DFT results

## Cd₅HgTe₆ (space group P31m)
r2SCAN+D3(BJ)-ATM results
volume: 34.8 Å³/atom

## ZrNbSe₄ (space group I4̄m2)
DFT-LDA results
volume: 22.2 Å³/atom

## LaZnGe (space group Imma)
r2SCAN meta-GGA results
volume: 23.3 Å³/atom

## β-NaFeO2-type magnesium silicon nitride, uniaxial strain ε = -2.4% along [100]
MACE-MPA-0 (machine-learned potential) results
volume: 10.7 Å³/atom

## NbSi2 (space group Cmcm), +2.4% biaxial strain in the (001) plane
DFT (PBEsol) results
volume: 15.2 Å³/atom
measured: unstrained NbSi2 (P6222): volume 14.60 Å³/atom (diffraction)

## WCuAl (space group P3₁12)
HISS+SOC results
volume: 14.3 Å³/atom

## Hf₃Ni₂Cu (space group P4/mmm)
MS-PBEl results
volume: 15.9 Å³/atom

## TlInCl3 (space group R3), -0.75% biaxial strain in the (0001) plane
DFT (PBEsol) results
volume: 31.1 Å³/atom

## magnesium acetylide (space group P4₂/mnm)
rev-vdW-DF2 results
volume: 12.7 Å³/atom

## B4 zinc(II) oxide, -1% equibiaxial strain in (101̄0)
PET-OMAD-S (machine-learned potential) results
volume: 11.7 Å³/atom
measured: unstrained ZnO (P63mc): volume 11.90 Å³/atom (298 K, diffraction)

## alpha-cristobalite SiO2 (space group P41212), -0.5% biaxial strain in the (001) plane
HSE06 hybrid DFT results
volume: 15.1 Å³/atom
measured: unstrained SiO2 (P41212): volume 14.40 Å³/atom (338 K, diffraction)

## MnZn₅ (space group Cmmm)
DFT-LDA results
volume: 12.8 Å³/atom

## CsRb3K2As2 (space group P3m1)
BEEF-vdW results
volume: 45.3 Å³/atom

## Au₂Ag₈InSn (space group Cm)
PET-OMat-S (machine-learned potential) results
volume: 18.9 Å³/atom

## wurtzite boron phosphide, uniaxial strain ε = -1.2% along [0001]
DFT (PBEsol) results
volume: 11.4 Å³/atom
measured: unstrained BP (F-43m): volume 11.77 Å³/atom (diffraction)

## Hg₃Te₂F₂ (space group I2₁3)
SevenNet-l3i5 (machine-learned potential) results
volume: 26.7 Å³/atom

## RbFeSe₂ (space group C2/c), -0.8% equibiaxial strain in (010)
r2SCAN meta-GGA results
volume: 30.0 Å³/atom

## Rb2LiBi (space group Cmcm)
r2SCAN+SOC results
volume: 41.6 Å³/atom

## cubic aluminium phosphide
r2SCAN meta-GGA results
volume: 20.6 Å³/atom

## ZnSnAsSb (space group I2₁2₁2₁)
PET-OMAD-S (machine-learned potential) results
volume: 27.9 Å³/atom

## stannite Ag₂CdGeSe₄
PBE0 results
volume: 26.6 Å³/atom

## B₃N₂P (space group I4̄m2), pressure: 9 GPa
PET-MAD-S 1.6 (machine-learned potential) results
volume: 7.3 Å³/atom

## hexagonal GOS (space group P3̄m1)
MACE-MPA-0 (machine-learned potential) results
volume: 17.3 Å³/atom
measured: volume 17.15 Å³/atom (293 K, diffraction)

## ordered NbGa₀.₅Al₁.₅ (space group R3̄m)
r2SCAN meta-GGA results
volume: 15.6 Å³/atom

## Cs₂SrI₃Cl (space group Immm)
DFT (PBEsol) results
volume: 48.5 Å³/atom

## LiSbS (space group P2₁/m)
DFT-LDA results
volume: 21.9 Å³/atom

## YZrP₂ (space group C2/m)
DFT (PBEsol) results
volume: 19.7 Å³/atom

## ordered Ge₀.₇₅Si₀.₂₅O₂ (space group Cmmm)
PET-OMAD-S (machine-learned potential) results
volume: 9.0 Å³/atom

## AlSiS (space group R-3m)
MACE-MPA-0+D3(BJ) (machine-learned potential) results
volume: 20.3 Å³/atom

## AgCu₂Al (space group I4/mmm)
r2SCAN+rVV10 results
volume: 13.5 Å³/atom

## HfZr₂S₆ (space group R3̄)
rVV10 results
volume: 23.0 Å³/atom

## SiF₃ (space group Fm3̄m)
SCAN+rVV10 results
volume: 14.4 Å³/atom